Computed values

Experiment gives La3Te4 (I-43d) a volume of 31.79 Å³/atom (diffraction). With PBEsol, we obtain for Th3P4-type La$_3$Te$_4$ a cell volume per atom of 30.9 Å3/atom.